MoNbPt2Rh2Zn2 [C222] by DFT (r2SCAN) (remark: without LO-TO splitting) -> top optical phonon 252 cm⁻¹
Pb4Se3Te [Cmmm] by DFT (r2SCAN) -> energy of formation -0.6 eV per atom
BaNb2O6 [C2/m] by HISS+SOC (remark: without LO-TO splitting) -> top optical phonon 902 cm⁻¹
Cu2ZnSnSe4 [P-42m] by mBEEF -> density of states within about 0.4 eV of the Fermi level 0.196 states/eV per atom
MgCdInBi [Pmmm], -2.4% uniaxial strain along [001] by vdW-DF-C09 -> volume 25 Å³ per atom
AlIn5N3P3 [P3m1], sheared by +1.8% between the [0001] and [1-100] axes by PET-OMat-S (machine-learned potential) -> energy relative to the unstrained cell 0.597 meV/atom, shear stress 0.542 GPa
Ge2MgPdSr [F222] by optB86b-vdW -> calculated band gap 0.0 eV
CoRhSi4 [P4/mmm] by DFT (r2SCAN) (remark: doubtful: the cell and its end members may not have kept one structure) -> energy of mixing from CoSi2 and RhSi2 in the Fm-3m structure -8.674 meV/atom
VMoNbS6 [Cm], +2% biaxial strain in the (001) plane by DFT (LDA) -> density of states within about 0.2 eV of the Fermi level 0.486 states/eV per atom, energy relative to the unstrained cell 11.03 meV/atom, mean in-plane stress, positive in tension 4.753 GPa
SnSi4O9 [C2] by hybrid DFT (HSE06) -> calculated band gap 4.5 eV
Mg2GaGe [C2] by WC -> calculated band gap 0.0 eV
Zn2SiO4-III [Pnma], +1% biaxial strain in the (010) plane by rigid-ion Morse (force field) -> volume 12 Å³ per atom [measured: unstrained Zn2SiO4 (R-3): volume 12.46 Å³/atom (diffraction)]
VZn5 [Cmmm] by hybrid DFT (HSE06) -> calculated band gap 0.0 eV
Ag2Au [Immm] by DFT-PBEsol -> resistivity at 300 K 2 μΩ cm
BPdPt2 [Imma] by PET-MAD-S 1.6 (machine-learned potential) -> energy of formation -0.2 eV per atom
ordered Cs0.5Rb0.5AgTe [P-3m1] by r²SCAN+D3(BJ) -> mean electron mass 0.11 electron masses